Simulation summary

Crystal	Symmetry	System	Theory	Remark	Result	observed
tetragonal AlTiW₂	No. 123	-	DFT (PBEsol)	-	phonon-limited resistivity at 300 K 18 μΩ cm	-
perovskite potassium metatantalate	-	under uniaxial strain of -4.5% in the [001] direction	DFT (PBEsol)	without LO-TO splitting	highest zone-center phonon frequency 712 cm-1	unstrained KTaO3 (cubic perovskite, Pm-3m): highest zone-centre phonon 838 cm⁻¹ (295 K, infrared reflectance)
epsilon-FeSi	P213	at 3 GPa	PET-OMAD-S (machine-learned potential)	-	volume 11 Å³/atom	-
zinc-blende gallium monoarsenide	No. 216	external pressure of 4 GPa	DFT (PBEsol)	-	Poisson's ratio (Hill average) 0.283; longitudinal speed of sound in a polycrystal 5.149 km/s; transverse speed of sound in a polycrystal 2.834 km/s; elastic Debye temperature 337.8 K	GaAs (F-43m) at ambient pressure: Poisson's ratio 0.24, longitudinal speed of sound 5.2 km/s (293 K), transverse speed of sound 3.35 km/s (300 K), Debye temperature 356 K (210 K, calorimetric)
tetragonal calcium dicarbide	No. 139	-	DFT (PBEsol)	-	elastic constant C11 104.3 GPa; elastic constant C12 31.89 GPa; elastic constant C13 16.97 GPa; elastic constant C33 249.9 GPa; elastic constant C44 -2.11 GPa	-
trigonal AgIn₂Ti	No. 156	-	TPSS	-	computed band gap 0.0 eV	-
delafossite silver indium oxide	No. 166	+0.5% (0001) biaxial strain	DFT (PBEsol)	-	bulk modulus 122 GPa	-
cubic PdSbSc	No. 216	in the ScNiSb lattice	DFT (PBEsol)	-	mean distance to the nearest neighbour 2.611 Å; mean distance from the Pd site to its 8 nearest neighbours 2.611 Å	-
rhombohedral stannous telluride	-	-	DFT (PBEsol)	-	density 6.576 g/cm³; mean distance to the nearest neighbour 3.135 Å; lattice constant a 4.448 Å; lattice constant c 10.89 Å; mean distance from the Sn site to its 6 nearest neighbours 3.145 Å	SnTe (Fm-3m): density 6.445 g/cm³ (single crystal, 300 K)
hexagonal CRuTi₂	No. 194	-	MACE-MPA-0 (machine-learned potential)	-	shear modulus (Hill average) 48.05 GPa; Young's modulus (Hill average) 132.6 GPa; elastic constant C11 313.4 GPa; elastic constant C12 136.3 GPa; elastic constant C13 112.1 GPa; elastic constant C33 301.0 GPa	-
orthorhombic AlGa₂N₄Sc	No. 65	-	MACE-MPA-0 (machine-learned potential)	-	formation energy -0.8 eV/atom	-
cubic elemental tantalum	No. 229	external pressure of 12 GPa	PET-OMAD-S (machine-learned potential)	-	volume 17 Å³/atom	Ta (Im-3m) at ambient pressure: volume 18.01 Å³/atom (diffraction)
wurtzite beryllium monoxide	-	external pressure of 12 GPa	DFT-LDA	-	mean electron effective mass 0.72 m_e	-
NiAs-type PtSn	No. 194	(0001) in-plane biaxial strain of -3.6%, no out-of-plane cell relaxation	optB88-vdW	-	density of states within about 0.2 eV of the Fermi level 0.385 states/eV per atom; mean Fermi velocity 8.978 10⁵ m/s; energy relative to the unstrained cell 53.78 meV/atom; mean in-plane stress, positive in tension -12.57 GPa	-
ScRu	Pm-3m	on the lattice of TiRu	r2SCAN meta-GGA	-	elastic Debye temperature 431.9 K	-
MoRu2Al	Fm-3m	-	DFT (PBEsol)	-	bulk modulus 265 GPa	-
AlB2-type HfB2	P6/mmm	-	DFT (PBEsol)	-	density of states within about 0.4 eV of the Fermi level 0.092 states/eV per atom; shear modulus (Hill average) 257.0 GPa; Young's modulus (Hill average) 583.1 GPa; elastic constant C11 629.0 GPa; elastic constant C12 64.79 GPa; elastic constant C13 134.4 GPa	shear modulus 228 GPa, Young's modulus 480 GPa (hexagonal)
rock-salt SrTe	Fm-3m	+2.4% biaxial strain in the (110) plane	GLLB-SC	-	hole mass (harmonic mean over directions) 0.417 m_e	-
MgZn2O3	I-4m2	-	PET-OMat-S (machine-learned potential)	-	mean lattice thermal conductivity at 300 K 32.62 W/(m K); lattice thermal conductivity across the c axis at 300 K 35.60 W/(m K); mean lattice thermal conductivity at 300 K with a single isotope of each element 34.89 W/(m K)	-
zircon-type lutetium orthoarsenate	-	-	DFT (PBEsol)	-	volume 13 Å³/atom	volume 12.53 Å³/atom (diffraction)
elemental silicon-I	-	-	PBEsol on HSE06 bands + SOC	-	electron mobility at 300 K (mean over directions) 1479 cm²/(V s); hole mobility at 300 K (mean over directions) 551.8 cm²/(V s)	electron mobility 1400 cm²/(V s) (300 K), hole mobility 500 cm²/(V s) (low field)
tetragonal Al₂CuRh	No. 123	-	DFT (PBEsol)	-	formation energy -0.6 eV/atom	-
hexagonal niobium(III) nitride	No. 189	-	DFT (PBEsol)	-	volume 11 Å³/atom	NbN (Fm-3m): volume 10.57 Å³/atom (diffraction)
AlB2-type yttrium diboride	-	external pressure of 3 GPa	BLYP	-	resistivity times mean free path, ρλ (in the basal plane) 11.06 10⁻¹⁶ Ω m²; resistivity times mean free path, ρλ (along c) 14.72 10⁻¹⁶ Ω m²	-
YCu	Pm-3m	-	DFT (PBE)	-	volume 21 Å³/atom	-
A15 SnTa₃	-	-	r2SCAN meta-GGA	-	density 14.80 g/cm³; mean distance to the nearest neighbour 2.725 Å; lattice constant a 5.295 Å; mean distance from the Ta site to its 14 nearest neighbours 3.077 Å	a = 5.28 Å (A15)
trigonal AgAuInPd	No. 156	-	r2SCAN meta-GGA	-	computed band gap 0.0 eV	-
rhombohedral calcium carbodiimide	No. 166	external pressure of 2 GPa	DFT (PBE)	-	volume 14 Å³/atom	CaCN2 (R-3m) at ambient pressure: volume 14.54 Å³/atom (diffraction)
half-Heusler titanium nickel stannide	-	-	PW91	-	volume 17 Å³/atom	volume 17.47 Å³/atom (diffraction)
AlB2-type ZrB2	P6/mmm	-	PET-OMAD-S (machine-learned potential)	-	shear modulus (Hill average) 201.2 GPa; Young's modulus (Hill average) 463.1 GPa; elastic constant C11 512.5 GPa; elastic constant C12 48.82 GPa; elastic constant C13 129.3 GPa; elastic constant C33 356.6 GPa	shear modulus 221 GPa, Young's modulus 524 GPa (ceramic, 298 K, 99.4% dense, 0.5 wt% C sintering aid), C11 567.8 GPa (single crystal, 300 K), C12 56.9 GPa (single crystal, 300 K), C13 121 GPa (hexagonal), C33 436.1 GPa (single crystal, 300 K)
B2 RuAl	Pm-3m	-	DFT (PBEsol)	-	Poisson's ratio (Hill average) 0.279; longitudinal speed of sound in a polycrystal 6.808 km/s; transverse speed of sound in a polycrystal 3.771 km/s; elastic Debye temperature 529.5 K	Poisson's ratio 0.28 (polycrystal, experimental column of Table 8)
cubic boron monoarsenide	No. 216	+0.75% (001) biaxial strain	DFT (PBE)	-	volume 14 Å³/atom	unstrained BAs (F-43m): volume 13.63 Å³/atom (diffraction)